DFT results

Cu2Al3 in P-3m1, +1.6% biaxial strain in the (0001) plane / r2SCAN meta-GGA / DOS within ~0.2 eV of EF: 0.230 states/eV per atom / strain energy: 6.538 meV per atom / half-trace of the in-plane stress tensor (compression negative): 4.258 GPa
ordered WS1.5Se0.5 in No. 156, +3% strain applied along the [11-20] axis / DFT-LDA / cell volume per atom: 18.0 Å3/atom
VNiSi4 in No. 166 / MACE-MPA-0 (machine-learned potential) / VRH shear modulus G: 57.21 GPa / Young's modulus E in the Hill approximation: 146.3 GPa / C11: 176.9 GPa / C12: 92.61 GPa / C13: 68.26 GPa / C33: 179.0 GPa
ordered Hf0.5Ti0.5O2 in No. 12 / SevenNet-l3i5 (machine-learned potential) / cell volume per atom: 13.5 Å3/atom
double perovskite Ba2YBiO6 in No. 225, external pressure of 2.5 GPa / PET-MAD-S 1.6+D3(BJ) (machine-learned potential) / cell volume per atom: 15.5 Å3/atom [measured: Ba2YBiO6 (Fm-3m) at ambient pressure: volume = 15.73 Å³/atom (diffraction)]
TiW in No. 65, +0.8% (010) biaxial strain / WC / DOS within ~0.2 eV of EF: 1.430 states/eV per atom / mean Fermi velocity ⟨vF⟩: 3.915 10⁵ m/s
Cu5NiSn2 in No. 38, biaxially strained by -3% in the (010) plane, cell otherwise fixed / r2SCAN meta-GGA (remark: doubtful) / strain energy: 26.41 meV per atom
rock-salt InN in No. 225 / PET-MAD-S 1.6 (machine-learned potential) / cell volume per atom: 12.6 Å3/atom [measured: InN (P63mc): volume = 15.39 Å³/atom (diffraction)]